First-principles data

Calculations on cubic Mn3Ga (Fm-3m, #225) (+4.5% strain along the [110] axis, no transverse cell relaxation) with PBE yield a density of states within about 0.2 eV of the Fermi level of 0.877 states/eV per atom, a mean Fermi velocity of 1.675 10⁵ m/s and a largest spin moment on one atom of 2.899 μB. When unstrained Mn3Ga (I4/mmm) is measured, the ordered moment is 3 μB (powder, for Mn, neutron diffraction).
Calculations on MoN (P63/mmc, #194) (uniaxial strain ε = -3% along [0001]) with PBE yield a density of states within about 0.2 eV of the Fermi level of 0.403 states/eV per atom and a uniaxial stress, positive in tension of -19.97 GPa.
Calculations on TiVGe2Si2 (F222, #22) with PBEsol yield a density of states within about 0.2 eV of the Fermi level of 0.354 states/eV per atom.
Calculations on InFePBr (P4mm) (on the lattice of InScPBr) with LDA yield a density of states within about 0.2 eV of the Fermi level of 1.174 states/eV per atom, a mean Fermi velocity of 1.784 10⁵ m/s, a spin polarisation near the Fermi level of -24.21 % and a largest spin moment on one atom of 3.040 μB.
With WC, we obtain for Ru3Co5 (Pmm2, #25) (in the unit cell of Fe3Co5) a density of states within about 0.2 eV of the Fermi level of 1.268 states/eV per atom, a spin polarisation near the Fermi level of -15.68 % and a largest spin moment on one atom of 1.576 μB.
Calculations on 1T-CrS2 (uniaxial strain ε = +1.2% along [1-100]) with rev-vdW-DF2 yield a density of states within about 0.2 eV of the Fermi level of 0.665 states/eV per atom, a mean Fermi velocity of 2.690 10⁵ m/s, a spin polarisation near the Fermi level of 85.50 %, a largest spin moment on one atom of 2.310 μB, an energy relative to the unstrained cell of 0.825 meV/atom and a uniaxial stress, positive in tension of 1.292 GPa.
Calculations on KNaBr3 (R-3c, #167) with revPBE+D3(BJ) yield a density of states within about 0.2 eV of the Fermi level of 1.272 states/eV per atom.
With rev-vdW-DF2, we obtain for Sr2TiRuO6 (I4/m, #87) ((001)-plane biaxial strain: +1.2%) a density of states within about 0.2 eV of the Fermi level of 0.280 states/eV per atom, a spin polarisation near the Fermi level of -64.36 % and a largest spin moment on one atom of 1.372 μB.
Calculations on TiSi (Cmmm, #65) ((001)-plane biaxial strain: +1.5%) with LDA yield a density of states within about 0.2 eV of the Fermi level of 0.574 states/eV per atom and a mean in-plane stress, positive in tension of 2.824 GPa.
With r²SCAN, we obtain for K2AgF4 (I4/mmm, #139) ((110)-plane biaxial strain: -0.75%) a density of states within about 0.2 eV of the Fermi level of 0.370 states/eV per atom, an energy relative to the unstrained cell of 0.481 meV/atom and a mean in-plane stress, positive in tension of -0.379 GPa.
Calculations on Pt6PdSi2 (P-62m) with PBEsol yield a density of states within about 0.2 eV of the Fermi level of 0.730 states/eV per atom.
Calculations on CoPt3GeSi3 (Pm, #6) with PBEsol yield a density of states within about 0.2 eV of the Fermi level of 0.303 states/eV per atom.
Calculations on Rb2CdHfSe4 (P-6m2, #187) ((0001)-plane biaxial strain: +0.75%) with optB88-vdW (remark: doubtful) yield a density of states within about 0.2 eV of the Fermi level of 0.579 states/eV per atom.
Calculations on CuCdO2 (P3m1, #156) with PBEsol yield a density of states within about 0.2 eV of the Fermi level of 0.736 states/eV per atom and a mean Fermi velocity of 1.885 10⁵ m/s.
Calculations on MoCo2Si6 (P-3m1, #164) (at a pressure of 5 GPa) with PBEsol yield a density of states within about 0.2 eV of the Fermi level of 0.369 states/eV per atom.
Calculations on CsCl-type CuZr ((111)-plane biaxial strain: +1.5%) with revPBE yield a density of states within about 0.2 eV of the Fermi level of 1.444 states/eV per atom, a mean Fermi velocity of 2.807 10⁵ m/s and a largest spin moment on one atom of 0.001 μB.
Calculations on PdAuSn8 (C222) with PBE (remark: doubtful) yield a density of states within about 0.2 eV of the Fermi level of 0.440 states/eV per atom.
With PBE, we obtain for AgGaOSe (R3m, #160) a density of states within about 0.2 eV of the Fermi level of 0.238 states/eV per atom and a mean Fermi velocity of 4.255 10⁵ m/s.
With PW91, we obtain for CoPdGe2 (Pmn21) (+3% uniaxial strain along [100]) a density of states within about 0.2 eV of the Fermi level of 0.378 states/eV per atom, an energy relative to the unstrained cell of 2.107 meV/atom and a uniaxial stress, positive in tension of 1.694 GPa.
Calculations on IrAuAg2 (Pmm2, #25) with PBE yield a density of states within about 0.2 eV of the Fermi level of 0.741 states/eV per atom.
Calculations on HfTiN2 (P-6m2) (on the lattice of HfZrN2) with PBE yield a density of states within about 0.2 eV of the Fermi level of 0.329 states/eV per atom.
With PBEsol, we obtain for ZrTaGe2 (Pmmm, #47) a density of states within about 0.2 eV of the Fermi level of 0.506 states/eV per atom.
With r2SCAN+rVV10, we obtain for GeSb2Te4 (R-3m, #166) (remark: doubtful) a density of states within about 0.2 eV of the Fermi level of 0.307 states/eV per atom.
Calculations on ReRu3 (P63/mmc, #194) ((10-10)-plane biaxial strain: +2.25%) with LDA yield a density of states within about 0.2 eV of the Fermi level of 0.753 states/eV per atom.